PET-OMat-S+D3(BJ) (machine-learned potential) gives AlBN2 (P-4m2) a mean lattice thermal conductivity at 300 K of 104.9 W/(m K), a lattice thermal conductivity across the c axis at 300 K of 113.6 W/(m K), a lattice thermal conductivity along the c axis at 300 K of 87.70 W/(m K) and a mean lattice thermal conductivity at 300 K with a single isotope of each element of 107.5 W/(m K). PBEsol predicts that ZnSe (external pressure of 1.5 GPa) has a mean lattice thermal conductivity at 300 K of 21.82 W/(m K) and a mean lattice thermal conductivity at 300 K with a single isotope of each element of 23.07 W/(m K). As measured, ZnSe (F-43m) at ambient pressure has a thermal conductivity of 18 W/(m K) (polycrystal, CVD). PBEsol gives Al3BP4 (P-43m) a mean lattice thermal conductivity at 300 K of 65.08 W/(m K) and a mean lattice thermal conductivity at 300 K with a single isotope of each element of 65.28 W/(m K). PET-OMat-S (machine-learned potential) predicts that AgAlO2 (P63/mmc) has a mean lattice thermal conductivity at 300 K of 34.40 W/(m K), a lattice thermal conductivity across the c axis at 300 K of 35.93 W/(m K), a lattice thermal conductivity along the c axis at 300 K of 31.33 W/(m K) and a mean lattice thermal conductivity at 300 K with a single isotope of each element of 34.86 W/(m K). PET-OMat-S (machine-learned potential) predicts that ordered Sc0.5Al0.5N (R-3m) has a mean lattice thermal conductivity at 300 K of 16.42 W/(m K), a lattice thermal conductivity across the c axis at 300 K of 17.16 W/(m K), a lattice thermal conductivity along the c axis at 300 K of 14.92 W/(m K) and a mean lattice thermal conductivity at 300 K with a single isotope of each element of 16.42 W/(m K). PBEsol gives rock-salt SrSe a mean lattice thermal conductivity at 300 K of 15.22 W/(m K) and a mean lattice thermal conductivity at 300 K with a single isotope of each element of 16.20 W/(m K). PET-MAD-S 1.6 (machine-learned potential) gives calcite LuBO3 (R-3c) a mean lattice thermal conductivity at 300 K of 7.163 W/(m K), a lattice thermal conductivity across the c axis at 300 K of 7.134 W/(m K), a lattice thermal conductivity along the c axis at 300 K of 7.222 W/(m K) and a mean lattice thermal conductivity at 300 K with a single isotope of each element of 7.238 W/(m K). PBEsol predicts that CdTe has a mean lattice thermal conductivity at 300 K of 6.329 W/(m K) and a mean lattice thermal conductivity at 300 K with a single isotope of each element of 6.483 W/(m K). In experiments on CdTe (F-43m), the thermal conductivity is 5.714 W/(m K) (295 K, photopyroelectric). PBEsol gives zinc-blende AlP (F-43m) a mean lattice thermal conductivity at 300 K of 86.42 W/(m K) and a mean lattice thermal conductivity at 300 K with a single isotope of each element of 86.42 W/(m K). In experiments on it, the thermal conductivity is 92 W/(m K) (cubic). PET-OMat-S (machine-learned potential) gives zinc-blende Si0.5Ge0.5 (external pressure of 0.5 GPa) a mean lattice thermal conductivity at 300 K of 114.7 W/(m K) and a mean lattice thermal conductivity at 300 K with a single isotope of each element of 159.8 W/(m K). rev-vdW-DF2 gives BN (F-43m) a mean lattice thermal conductivity at 300 K of 818.5 W/(m K) and a mean lattice thermal conductivity at 300 K with a single isotope of each element of 1732 W/(m K). As measured, BN (F-43m) has a thermal conductivity of 7.4 W/(cm K), or 740 W/(m K) (zincblende). PET-OMat-S (machine-learned potential) predicts that antifluorite Be2C has a mean lattice thermal conductivity at 300 K of 107.3 W/(m K) and a mean lattice thermal conductivity at 300 K with a single isotope of each element of 108.8 W/(m K). In the lab, it shows a thermal conductivity of 20.9 W/(m K) (ceramic, 293 to 697 K, hot-pressed or sintered). PET-OMAD-S (machine-learned potential) predicts that greenockite (CdS) has a mean lattice thermal conductivity at 300 K of 14.71 W/(m K), a lattice thermal conductivity across the c axis at 300 K of 13.98 W/(m K), a lattice thermal conductivity along the c axis at 300 K of 16.18 W/(m K) and a mean lattice thermal conductivity at 300 K with a single isotope of each element of 15.49 W/(m K). Experimentally, it has a thermal conductivity of 16 W/(m K) (300 K), a thermal conductivity of 14 W/(m K) (greenockite, in the basal plane) and a thermal conductivity of 16 W/(m K) (greenockite, along c). PET-OMat-S (machine-learned potential) gives InAl2N3 (P3m1) a mean lattice thermal conductivity at 300 K of 70.36 W/(m K), a lattice thermal conductivity across the c axis at 300 K of 85.99 W/(m K), a lattice thermal conductivity along the c axis at 300 K of 39.11 W/(m K) and a mean lattice thermal conductivity at 300 K with a single isotope of each element of 70.81 W/(m K). PET-OMAD-S (machine-learned potential) predicts that 6H-SiC (P63mc) (+1.6% uniaxial strain along [0001]) has a mean lattice thermal conductivity at 300 K of 327.0 W/(m K), a lattice thermal conductivity across the c axis at 300 K of 369.8 W/(m K), a lattice thermal conductivity along the c axis at 300 K of 241.3 W/(m K) and a mean lattice thermal conductivity at 300 K with a single isotope of each element of 368.0 W/(m K). When SiC (6H, P63mc) is measured, the thermal conductivity is 4.9 W/(cm K) (single crystal, in the basal plane, 300 K, n-type, N impurity 1e17 per cm3, longitudinal heat flow). When unstrained SiC (6H, P63mc) is measured, the thermal conductivity is 4.9 W/(cm K) (300 K) and the thermal conductivity is 273 W/(m K) (single crystal, along c, 300 K, semi-insulating). PET-OMat-S (machine-learned potential) predicts that cubic Li2S has a mean lattice thermal conductivity at 300 K of 11.45 W/(m K) and a mean lattice thermal conductivity at 300 K with a single isotope of each element of 11.91 W/(m K). PET-MAD-S 1.6 (machine-learned potential) predicts that cubic BaCl2 (Fm-3m) (external pressure of 6 GPa) has a mean lattice thermal conductivity at 300 K of 8.419 W/(m K) and a mean lattice thermal conductivity at 300 K with a single isotope of each element of 8.595 W/(m K). PET-OMat-S (machine-learned potential) predicts that MgSiO3 ilmenite has a mean lattice thermal conductivity at 300 K of 20.26 W/(m K), a lattice thermal conductivity across the c axis at 300 K of 22.28 W/(m K), a lattice thermal conductivity along the c axis at 300 K of 16.21 W/(m K) and a mean lattice thermal conductivity at 300 K with a single isotope of each element of 20.60 W/(m K). When MgSiO3 (enstatite, Pbca) is measured, the thermal conductivity is 4.34 W/(m K) (293 K) and the thermal conductivity is 4.47 W/(m K) (293 K). PET-OMAD-S (machine-learned potential) predicts that half-Heusler YPtSb (external pressure of 0.5 GPa) has a mean lattice thermal conductivity at 300 K of 6.659 W/(m K) and a mean lattice thermal conductivity at 300 K with a single isotope of each element of 6.687 W/(m K). PBEsol predicts that rock-salt MgS (Fm-3m) has a mean lattice thermal conductivity at 300 K of 18.19 W/(m K) and a mean lattice thermal conductivity at 300 K with a single isotope of each element of 19.14 W/(m K). PET-OMAD-S (machine-learned potential) predicts that MgAl2O4 spinel has a mean lattice thermal conductivity at 300 K of 30.20 W/(m K) and a mean lattice thermal conductivity at 300 K with a single isotope of each element of 30.59 W/(m K). In experiments on MgAl2O4 (Fd-3m), the thermal conductivity is 0.15 W/(cm K), or 15 W/(m K) (spinel, single crystal, 298 K). PET-OMAD-S (machine-learned potential) predicts that low quartz (SiO2) (external pressure of 8 GPa) has a mean lattice thermal conductivity at 300 K of 12.52 W/(m K), a lattice thermal conductivity across the c axis at 300 K of 8.651 W/(m K), a lattice thermal conductivity along the c axis at 300 K of 20.25 W/(m K) and a mean lattice thermal conductivity at 300 K with a single isotope of each element of 12.56 W/(m K). When SiO2 (quartz, P3121) at ambient pressure is measured, the thermal conductivity is 7.69 W/(m K) (average over directions), the thermal conductivity is 6.7 W/(m K) (single crystal, in the basal plane, 298 K) and the thermal conductivity is 12 W/(m K) (along c, 323 K). PET-MAD-S 1.6 (machine-learned potential) gives InP a mean lattice thermal conductivity at 300 K of 73.96 W/(m K) and a mean lattice thermal conductivity at 300 K with a single isotope of each element of 74.69 W/(m K). Experiment gives it a thermal conductivity of 68 W/(m K) (300 K, handbook value). PET-MAD-S 1.6 (machine-learned potential) predicts that GaP has a mean lattice thermal conductivity at 300 K of 95.47 W/(m K) and a mean lattice thermal conductivity at 300 K with a single isotope of each element of 104.7 W/(m K). Experimentally, it has a thermal conductivity of 110 W/(m K) (zincblende, 298 K).